DFT results

* Ag$_2$Cu$_2$TeO$_6$, slab cut parallel to the (010) plane, around 9 Å in thickness, indices relative to the ordered structure's axes, outermost Cu exchanged for Zn: BEEF-vdW electron affinity (EA) 4.5 eV
* trigonal AgAl$_5$ (space group P-3m1), point defect $\mathrm{Pb_{Al}}$ (site 1 of 3), 1-in-20 replacement: HSE12s D(E) averaged from about 0.4 eV below to about 0.4 eV above E$_F$ 0.339 states/eV per atom
* orthorhombic NbC (space group Amm2): HSE06 hybrid DFT D(E) averaged from about 0.4 eV below to about 0.4 eV above E$_F$ 0.602 states/eV per atom
* tetragonal Co$_2$ZrSi$_2$ (space group I4/mmm), point defect $\mathrm{Hf_{Co}}$, 1-in-10 replacement: r2SCAN meta-GGA lattice parameter a 3.754 Å, lattice constant c 9.867 Å, avg. dopant–NN distance (4 neighbors) 2.498 Å, change in average atomic volume 4.718 %
* Ag₂BeSiTe₄ (space group I4̄, tetragonal), Zn(Ag) (site 1 of 2), 1 out of 16: r2SCAN meta-GGA calculated widest gap in the density of states around E$_F$ 1.194 eV, calculated energy gap between occupied and unoccupied states 0.000 eV
* tetragonal SrAc$_2$S$_2$H$_4$(100) (space group I4/mmm), 8.3 Å thick film: HSE06 hybrid DFT calculated E$_g$^dir 2.424 eV
* TaNb14Sn (space group P4/mmm), neutral Nb vacancy (site 2 of 5), 32-atom cell: DFT (PBEsol) D(E) averaged from about 0.4 eV below to about 0.4 eV above E$_F$ 1.067 states/eV per atom
* CoPt4Pd (space group P4/mmm): PET-OMat-S (machine-learned potential) volume per atom 15 Å³/atom
* monoclinic ZrAl$_8$B$_{18}$ (space group C2/c), dopant pair: middle: HSE12+SOC (remark: doubtful: it includes the strain energy of another functional's geometry) pair association energy (negative favors association) 0.278 eV
* orthorhombic MgZr$_3$N (space group Cmcm): DFT (PBEsol) D(E) averaged from about 0.4 eV below to about 0.4 eV above E$_F$ 0.661 states/eV per atom
* Cu2SnS3 (space group Cmc21): r2SCAN meta-GGA lattice parameter a 11.43 Å, unit-cell parameter b 6.618 Å, lattice constant c 6.337 Å, density ρ 4.737 g/cc, mean nearest-neighbour distance 2.314 Å, minimum distance between any two atoms 2.291 Å; vs measured: a = 11.457, b = 6.627, c = 6.322 Å (laboratory powder XRD, on the paper's own axes); Cu2SnS3 (ZnS type, F-43m): density 4.74 g/cm³ (directly measured, not X-ray)
* trigonal ordered In$_{0.625}$Ga$_{0.375}$Se$_{0.5}$S$_{0.5}$ (space group P3m1): HSE06+D3(BJ) calculated widest gap in the density of states around E$_F$ 1.008 eV, calculated energy gap between occupied and unoccupied states 1.008 eV